[r²SCAN+SOC] tetragonal Al2ZnY3 (P4/mmm, tetragonal): density of states within about 0.4 eV of the Fermi level = 0.486 states/eV per atom
[WC] tetragonal CuAuHg2 (P4/mmm, tetragonal): density of states within about 0.4 eV of the Fermi level = 0.300 states/eV per atom
[DFT-r2SCAN] cubic Ga4Mn (Im-3m, cubic), (111) in-plane biaxial strain of -1%: density of states within about 0.4 eV of the Fermi level = 0.242 states/eV per atom, highest zone-centre vibration of the computed cell = 354.6 cm⁻¹, largest spin moment on one atom = 1.899 μB, energy relative to the unstrained cell = 2.307 meV/atom, mean in-plane stress, positive in tension = -2.162 GPa; vs observed: Ga4Mn (Im-3m): ordered moment 0.8 μB (for Mn, at 1.5 K, by neutron powder diffraction, on a polycrystal)
[DFT-HSE06] trigonal In2TiZrSc2 (P-3m1, trigonal): density of states within about 0.4 eV of the Fermi level = 0.401 states/eV per atom, spin polarisation near the Fermi level = -4.55 %, largest spin moment on one atom = 1.913 μB
[DFT-HSE06] Zr6Cr3CuIr2 (Cmmm): density of states within about 0.4 eV of the Fermi level = 0.593 states/eV per atom, spin polarisation near the Fermi level = -35.54 %, largest spin moment on one atom = 3.313 μB
[mBEEF] monoclinic Y3GeTeSe (C2, monoclinic): density of states within about 0.4 eV of the Fermi level = 0.316 states/eV per atom, energy of mixing from Y3GeTe2 and Y3GeSe2 in the Immm structure = 17.33 meV/atom
[LDA (VWN)] cubic InAlLa6C2 (Fm-3m, cubic): density of states within about 0.4 eV of the Fermi level = 0.837 states/eV per atom
[optB88-vdW] CaZnSi (Cmcm): density of states within about 0.4 eV of the Fermi level = 0.280 states/eV per atom